DFT results

Q: What does DFT-r2SCAN give for tetragonal CuHg$_2$AlS$_4$ in #82?
A: The V/N is 22 A^3/atom.

Q: What does r2SCAN+U give for triclinic Mg$_2$V$_2$(PO$_4$)$_2$(OH)F in #2?
A: The V/N is 12 A^3/atom.

Task: estimate the r2SCAN+U result for monoclinic bismuth manganite (BiMnO$_3$) in #11.
Answer: net spin moment 0.0 μ_B/atom
When BiMnO3 (perovskite) is measured, the saturation moment per atom is 0.72 μB.

Q: What does r2SCAN+U give for monoclinic BaNi$_2$TiO$_6$ in #8?
A: The computed min. direct gap is 0.42 eV.

Q: What does r2SCAN+rVV10 give for cubic Mn$_2$TiGe(100) surface in #225?
A: The surface energy σ is 1.8 J m⁻².

Task: estimate the DFT-r2SCAN result for TaO in Pm-3m.
Answer: G-modulus 180 GPa and elastic modulus (E) 446 GPa

Q: What does DFT-r2SCAN give for monoclinic niobium dioxyfluoride (NbO$_2$F) in #9?
A: The V/N is 15 A^3/atom.

Q: What does r2SCAN+rVV10 give for triclinic Bi$_2$IrTe$_5$ in #2?
A: The computed min. direct gap is 0.42 eV.

Q: What does r2SCAN+U+rVV10 give for orthorhombic iron(III) oxide (Fe$_2$O$_3$) in #33?
A: The maximum on-site magnetic moment is 3.89 μ_B, the net magnetization is 0.00 T and the energy advantage of parallel spin alignment over the best alternative arrangement is -240 meV per magnetic atom.
In the lab, Fe2O3 (Pna21) shows an ordered moment of 3.9 μB (nanostructure, for Fe, neutron powder diffraction at 200 K) and a saturation moment per atom of 0.09378 μB (nanostructure, 5 K, SQUID magnetometry).

Task: estimate the DFT-r2SCAN result for tetragonal BaLa$_3$Mn$_4$O$_{12}$ in #139.
Answer: V/N 12 A^3/atom

Q: What does DFT-r2SCAN give for orthorhombic NiPdGe in #62?
A: The relative mass increase Δm/m$_0$ for the first S uptake step is 13.5 %.

Task: estimate the DFT-r2SCAN result for rhombohedral K$_2$BaGd$_2$O$_5$ in #160 (remark: with a gain too small to trust).
Answer: spin-spiral twist rate q 336 ° per nm, spin-spiral period 11 Å and spin-spiral turn angle between the closest neighbors that turn, measured from collinear alignment 60 °